Simulation summary

Within HSE12s, a Ba-on-La substitution in SrLaAuIn (F4̄3m, cubic) (on 1 of 8 sublattice sites) is found to have a density of states N(E) averaged over approximately E_F ± 0.4 eV of 0.596 states/eV per atom.
AgBi₂S₃F(010) surface (P2₁/m, monoclinic) (t_film = 9.8 Å) was studied in GAM, where its VBM depth below vacuum equals 4.83 eV.
Se substituting for I (site 3 of 3) in LuSbI6 (C2) (1 in 24) was studied in DD-r²SCANH, where its calculated largest spacing between adjacent energy levels near the Fermi level equals 2.243 eV, its net spin magnetisation per cell equals 1 μ_B and its maximum spin magnetic moment on a single atom equals 0.501 μ_B.
Within vdW-DF-cx, Ti₃Ru₂(110) surface (P4/mmm, tetragonal) (t_film = 6.5 Å) is found to have an electron work function of 4.10 eV.
A neutral Si-on-Ni antisite in Ti2CoNi2Si4 (P-3m1) (36-atom cell) was studied in DFT-r2SCAN, where its mean outward NN displacement Δr around the defect equals 0.124 Å and its largest host-atom relaxation distance equals 0.281 Å.
Within r²SCAN+D4, a neutral F-site vacancy in BaAlBO₃F₂ (P6₃/m, hexagonal) (simulation box of 48 atoms) is found to have a net spin magnetisation per cell of 1 μ_B and a maximum spin magnetic moment on a single atom of 0.038 μ_B.
iron trigallide (FeGa₃) (P4₂/mnm, tetragonal) was studied in DFT-PBEsol, where its a-axis length equals 6.175 Å and its unit cell dimension c equals 6.461 Å. When it is measured, a = 6.267, c = 6.56 Å (tetragonal, powder XRD).
Sc2TiAs3 (I4/mmm) was studied in SevenNet-0 (machine-learned potential), where its bulk modulus B equals 90 GPa.
An As-on-Zn substitution in beta-zinc molybdate (on 1 of 4 sublattice sites) was studied in HISS (remark: doubtful: differences from other cells or methods may come from unequal k-meshes, smearings or other settings), where its maximum spin magnetic moment on a single atom equals 0.510 μ_B.
Within HISS+SOC, a (110) film of BeGeN2 (about 7 Å thick (on the ordered crystal's own axes), with Mg for the outermost Be) is found to have a VBM depth below vacuum of 5.60 eV.
Sb substituting for Si (site 5 of 5) in CaSi2O5 (P-1) (1 in 8) was studied in DFT-HSE06, where its ΔE_sub equals 7.31 eV.
A vanadium-on-Pd substitution in FeSi-type PdAl (6.25% V-doped) was studied in PBEsol+DMFT, where its maximum long-time d-shell magnetic moment in the paramagnetic phase equals 2.915 μ_B and its max. d-shell μ_inst equals 3.207 μ_B.
Within DFT (LDA), Rb₂CaZn₂Se₄(010) surface (C2/m, monoclinic) (t_film = 6.2 Å) (remark: doubtful: it includes the strain energy of another functional's geometry) is found to have a surface energy per unit area of 0.64 J m⁻².
Pt₁₀NiPd (Cm, monoclinic) was studied in DFT-PBEsol, where its density of states N(E) averaged over approximately E_F ± 0.4 eV equals 1.622 states/eV per atom, its spin polarisation near the Fermi level equals -13.03 %, its isotropic shear modulus μ (Hill approximation) equals 65.63 GPa, its polycrystalline Young's modulus (Hill) equals 182.1 GPa, its maximum zone-centre vibrational frequency of the computational cell equals 202.5 1/cm and its maximum spin magnetic moment on a single atom equals 0.844 μ_B.
Within r²SCAN+rVV10, Sr₂PbGe₂(100) surface (Cmmm, orthorhombic) (t_film = 4.0 Å) is found to have a surface energy per unit area of 0.90 J m⁻².
A Bi-on-Sn substitution in Zn₂SnSiN₄ (I4̄, tetragonal) (on 1 of 5 sublattice sites) was studied in BLYP, where its net spin magnetisation per cell equals 0.925 μ_B and its maximum spin magnetic moment on a single atom equals 0.140 μ_B.